r2SCAN run on orthorhombic scandium monosilicide(211) slab (space group Pnma, No. 62) finished: E_vac − E_F = 3.78 eV
a hydrogen-like model (on r2SCAN's band mass) run on In3GaO6 (space group Ia-3), interstitial Ga (remark: a hydrogen-like estimate) finished: donor ionization energy ΔE_D from the conduction band edge = 0.02 eV, deepest defect level measured from the nearest band edge = 0.21 eV
r2SCAN+rVV10 run on MnP-type iridium monosilicide (space group Pnma, No. 62) finished: cell volume per atom = 14.0 A^3/atom; vs lab value: volume = 13.99 Å³/atom (diffraction)
r2SCAN run on ilmenite-type VCuO3 (space group R-3, No. 148) finished: CB to CB+1 separation ΔE at the CBM k-point = 0.20 eV, minimum energy spacing between the highest and second-highest valence bands near the band edge = 0.00 eV, hole effective mass in the lightest direction = 4.25 mₑ, hole effective mass in the heaviest direction = 4.88 mₑ, energy separation between the VBM and the opposite-spin valence band edge = 0.00 eV, vertical energy spacing from the valence band edge to the next band below = 0.02 eV